Simulation summary

formula  space group  system  method  remark  result  experimental value
In6AlPSb6  P1  Vac_In^0 (site 2 of 6), 28-atom host supercell  HSE06 hybrid DFT  -  theoretical widest gap near the Fermi level 0.452 eV; theoretical gap between filled and empty levels 0.000 eV  -
CaP2N4  Cc  Vac_Ca^0, 28-atom host supercell  DFT-LDA  -  theoretical widest gap near the Fermi level 3.534 eV; theoretical gap between filled and empty levels 0.000 eV  -
MgCd2ZnSe4  P-42m  Vac_Se^0, 32-atom host supercell  DSH  -  theoretical widest gap near the Fermi level 2.731 eV; theoretical gap between filled and empty levels 2.731 eV  -
Ga2NP  P1  S_P (site 2 of 2), substituted fraction x = 1/8  TASK  -  theoretical widest gap near the Fermi level 1.269 eV; theoretical gap between filled and empty levels 0.000 eV  -
Zn3V2O8  Cmce  -  DSH  -  theoretical widest gap near the Fermi level 5.873 eV; theoretical gap between filled and empty levels 5.873 eV  band gap = 2.96 eV (powder, UV-vis absorption edge with integrating sphere)
Mg2Cd5ZnS8  Cm  -  WC  -  theoretical widest gap near the Fermi level 1.705 eV; theoretical gap between filled and empty levels 1.705 eV  -
Ca3Y3AgS8  R-3m  -  HSE06 hybrid DFT  -  theoretical widest gap near the Fermi level 1.114 eV; theoretical gap between filled and empty levels 1.114 eV  -
PbN3Cl  P21/m  Vac_N^0 (site 1 of 3), 40-atom host supercell  HSE06 hybrid DFT  -  theoretical widest gap near the Fermi level 2.667 eV; theoretical gap between filled and empty levels 0.975 eV; net spin moment of the cell 1 μB; largest spin moment on one atom 0.174 μB  -
ordered Ge1.5Si1.5N4  Cc  -  PBE0  -  theoretical widest gap near the Fermi level 5.690 eV; theoretical gap between filled and empty levels 5.690 eV  -
Ge2Sb4Se3Te5  Cm  -  r2SCAN meta-GGA  -  theoretical widest gap near the Fermi level 0.205 eV; theoretical gap between filled and empty levels 0.205 eV  -
ordered In0.625Ga0.375Se  Pm  Vac_Se^0 (site 8 of 8), 32-atom host supercell  HISS  -  theoretical widest gap near the Fermi level 1.056 eV; theoretical gap between filled and empty levels 1.056 eV  -
stannite copper zinc tin selenide  -  -  HSEsol  doubtful  theoretical widest gap near the Fermi level 0.544 eV  Cu2ZnSnSe4 (tetragonal, I-4): band gap = 1.0 eV
Cu2Te2O5Cl2  P-4  S substituting for Cl, 25% S  r2SCAN meta-GGA  not the ground state  theoretical widest gap near the Fermi level 1.014 eV; theoretical gap between filled and empty levels 0.523 eV  -
ScGa2AlN4  Amm2  -  HISS  -  theoretical widest gap near the Fermi level 4.632 eV; theoretical gap between filled and empty levels 4.632 eV  -
chalcopyrite silver gallium diselenide  I-42d  -  r2SCAN+rVV10+SOC  -  theoretical widest gap near the Fermi level 0.773 eV; theoretical gap between filled and empty levels 0.773 eV  band gap = 1.7 eV (optical absorption edge)
GaAlSSe2  Cc  neutral Se vacancy (next to 2 Al and 1 Ga), 30-atom cell  PBE0-1/3  -  theoretical widest gap near the Fermi level 4.048 eV; theoretical gap between filled and empty levels 4.048 eV  -